Calculated properties

DFT (PBEsol) gives LaGaO$_3$ (lanthanum gallium oxide) in #140 a calculated lowest direct bandgap of 3.652 eV. When LaGaO3 (Pnma) is measured, the band gap is 4.4 eV. SevenNet-l3i5 (machine-learned potential) predicts that TaW$_2$ in #69 (under uniaxial strain of +1% in the [100] direction) has a total energy per atom referenced to zero strain of 0.968 meV/atom and a stress along the uniaxial loading direction (positive for tension) of 1.839 GPa. HSE06@PBE predicts that GeMgO$_6$SiZn in #146 (under uniaxial strain of +1% in the [0001] direction) has a calculated lowest direct bandgap of 5.204 eV. HSE03 gives AlP$_2$Sc in #156 a calculated band gap of 2.3 eV.